MnCoGe [P63/mmc], Rh substituting for Co, 1 in 12; optPBE-vdW (remark: doubtful: it includes the strain energy of another functional's geometry); substitution energy E_sub -0.22 eV
rhombohedral Pd₃Ni₅ [R3̄m]; DFT-LDA; DOS within ~0.4 eV of EF 1.598 states/eV per atom; spin polarization P close to the Fermi level -54.04 %; largest local magnetic moment (spin contribution) 0.739 μB
orthorhombic magnesium orthogermanate (Mg₂GeO₄) [Pbam], (010) surface plane, 13.5 Å film; DFT (PBEsol); ionization energy 6.45 eV
hexagonal Sc₃Cu₃SiGe₂ [P6̄2m], (101̄0) surface plane, 11.1 Å film; DFT (PBEsol); DOS within ~0.2 eV of EF 0.343 states/eV per atom
CdZnSe2 [Pmn21], (100) surface, 8.2 Å film; DFT (PBEsol); calculated Eg (direct) 1.789 eV [experiment: bulk CdZnSe2 (alloy, F-43m): band gap 2.1 eV (experimental value quoted from Adachi's 2009 compilation)]
monoclinic Bi₄S₅Se [C2/m], (010) surface plane, 4.0 Å film; DFT-LDA; ionization energy 5.67 eV
hexagonal HfNiGa [P6̄2m], (101̄0) surface plane, 5.9 Å film; SG4 (remark: doubtful: it includes the strain energy of another functional's geometry); surface energy γ 2.55 J/m^2
orthorhombic chromium(III) oxychloride (CrOCl) [Pmmn]; rev-vdW-DF2; formation enthalpy -1.72 eV atom⁻¹ [experiment: formation enthalpy -139 kcal/mol]
LaPt [Fm-3m], (110) surface, 12.6 Å film; hybrid DFT (HSE06); calculated electronic band gap 0.00 eV [experiment: bulk LaPt (Cmcm): band gap 0 eV (a metal, no gap)]
monoclinic HfZr₂TiO₈ [C2/m], neutral Ti_Zr, 36-atom cell; hybrid DFT (HSE06); calculated maximum gap around the Fermi energy 4.222 eV; calculated gap between the highest occupied and lowest unoccupied levels 4.222 eV
KNaTeBr6 [P312], (11-20) surface, 14.7 Å film; r²SCAN+rVV10; ionization energy 6.31 eV
Ba2SiSe3S2 [Cm]; DFT-LDA (remark: doubtful: it includes the strain energy of another functional's geometry); excess enthalpy over a mechanical mixture of Cm Ba₂SiSe₅ and Cm Ba₂SiS₅ 16.88 meV atom⁻¹
ScAgGa [P63/mmc], (11-20) surface, 6.7 Å film; r²SCAN+rVV10; surface energy γ 1.68 J/m^2
PbS2 [Pnnm], (001) surface, 10.9 Å film; DFT (r2SCAN); EA 3.81 eV
rhombohedral Sc₈C₃N [R3̄m], neutral Va_Sc (next to 2 C and 1 N), 24-atom cell, from the pure elements; PET-MAD-S 1.6 (machine-learned potential); E_f 3.42 eV
orthorhombic Al₂VO₅ [Cmcm], (001) surface plane, 4.8 Å film; hybrid DFT (HSE06); ionization energy 5.57 eV
monoclinic HfTiSSe₃ [Pm], atomically thin sheet, 2 layers; HSE06+D3(BJ) (remark: doubtful); calculated electronic band gap 0.64 eV
HfTaS₃Se, Nb_Ta in a sheet, 1 in 6; hybrid DFT (HSE06) (remark: doubtful: it includes the strain energy of another functional's geometry); substitution energy E_sub -0.25 eV
Ag2In4AsPTe4 [C222]; BEEF-vdW; volume 33.4 A^3/atom
tetragonal Pu₂SOF₂ [P4̄m2]; SevenNet-l3i5 (machine-learned potential); volume 16.7 A^3/atom
tetragonal Sc₂Ti₂BiSb [I4mm], Si_Sb, 1 in 5; hybrid DFT (HSE06); DOS within ~0.4 eV of EF 0.829 states/eV per atom
Sr2MoAlO6 [Fm-3m], neutral O interstitial, 40-atom cell; DFT (r2SCAN); maximum host-atom displacement Δr_max 0.651 Å
rhombohedral La₄AuAg₂In [R3̄m]; DFT (r2SCAN); lattice parameter along the a axis 5.428 Å; lattice parameter c 26.57 Å
hexagonal Ti₄GaC₂S [P6̄m2], (112̄0) surface plane, 6.2 Å film; r²SCAN+D3(BJ)-ATM; vacuum work function 3.45 eV
tetragonal CaLaPd₅As₂ [P4/mmm], neutral Va_Pd (12-fold site), 36-atom cell, from the pure elements; DFT (PBEsol); E_f 0.67 eV
tetragonal Sc₃AgIn₂ [P4/mmm], (110) surface plane, 7.1 Å film; hybrid DFT (HSE06) (remark: doubtful); DOS within ~0.2 eV of EF 0.574 states/eV per atom
triclinic TiSn₄S₉Se [P1], neutral Sn_S (site 9 of 9), 30-atom cell, from the pure elements; PET-OMat-S+D3(BJ) (machine-learned potential); E_f 1.71 eV
tetragonal Ta₃WMn₂ [P4/mmm]; MACE-MPA-0 (machine-learned potential); min. optical phonon freq. at Γ (imag. as negative) 76.44 cm-1
MgV2Ir3 [P4/mmm], (101) surface, 8.2 Å film; SevenNet-0 (machine-learned potential); surface energy γ 2.27 J/m^2
rhombohedral Ba₃CaSr₄Cd₈ [R3m]; SOGGA11; DOS within ~0.4 eV of EF 0.880 states/eV per atom
trigonal LaScNi₂Sn₂ [P3̄m1], (101̄0) surface plane, 11.5 Å film; hybrid DFT (HSE06); calculated electronic band gap 0.00 eV
tetragonal RuSn₂ [I4/mcm]; DFT (r2SCAN); lattice parameter along the a axis 6.381 Å; lattice parameter c 5.767 Å [experiment: a = 6.389, c = 5.693 Å (diffraction)]